compound & symmetry & case & functional & result & lab value \\
\hline
FeCo$_2$PtN & P4/mmm & - & HSE06 & density of states within about 0.2 eV of the Fermi level 0.219 states/eV per atom; spin polarisation near the Fermi level -58.24 %; largest spin moment on one atom 3.259 μB & - \\
Pb$_2$CaB$_6$O$_{12}$ & R-3 & - & mBEEF & energy of formation -2.52 eV per atom & - \\
KNbS$_3$ & Pm-3m & - & r²SCAN & volume 22.9 Å³ per atom & - \\
MgZnPbTiO$_6$ & R3 & at the lattice parameters of MgZnPbMnO$_6$ & GGA-PBEsol & hole mass (harmonic mean over directions) 1.952 m_e & - \\
TiAlMo$_{12}$ & P2/m & - & GGA-PBEsol & density of states within about 0.4 eV of the Fermi level 0.618 states/eV per atom & - \\
CS$_2$ & R-3c & under 1 GPa pressure & HSE06+D3 & lattice constant a 11.83 Å; lattice constant c 15.07 Å; density 1.661 g/cm³; mean distance to the nearest neighbour 1.540 Å; mean distance from the S site to its first shell of neighbours 1.540 Å & CS2 (phase not stated) at ambient pressure: density = 1.5539 g/cm³ (157.5 K) \\
CrCu3 & Pm-3m & on the lattice of CrIr3 & BEEF-vdW & net moment 1.10 μB per atom & - \\
LuHBrI & P-3m1 & P-3m1 ordering, 25% unlike pairs & HSE06+D3 & energy relative to the P-3m1 order with 10% unlike pairs 0.089 meV/atom & - \\
Ca$_2$Ni$_4$AgSb$_3$ & P-4m2 & - & vdW-DF3-opt1 & density of states within about 0.2 eV of the Fermi level 0.535 states/eV per atom & - \\
RuZrVN$_2$ & R3m & at the lattice parameters of RuZrNbN$_2$ & LDA & net moment 0.22 μB per atom & - \\
stannite-type Cu$_2$MnSnS$_4$ & - & uniaxial strain ∥ [001]: +1%, transverse dimensions constant & GGA-PBEsol & net moment 0.60 μB per atom & unstrained Cu2MnSnS4 (I-42m): saturation moment per atom = 0.5875 μB (in a saturating field, 1.4 K, vibrating-sample magnetometry) \\
C10H18 & P21/c & at 2 GPa & HSE06+D3 & volume 6.5 Å³ per atom & C10H18 (P21/c) at ambient pressure: volume = 7.68 Å³/atom (100 K, diffraction) \\
Ti$_2$IrCo & R-3m & - & HSE12s & net moment 0.00 μB per atom & - \\
K$_2$CuCoH$_6$ & P-3m1 & - & GGA-PBEsol & elastic constant C33 172.9 GPa; elastic constant C44 6.85 GPa; Poisson's ratio (Hill average) 0.263; longitudinal speed of sound in a polycrystal 4.345 km/s; transverse speed of sound in a polycrystal 2.464 km/s; elastic Debye temperature 352.5 K & - \\
Ta$_2$CrZn & P4/mmm & - & HSE06 & bulk modulus 196 GPa & - \\
CsCl-type NpAs & Pm-3m & - & r²SCAN & volume 23.0 Å³ per atom & NpAs (Fm-3m): volume = 24.67 Å³/atom (diffraction) \\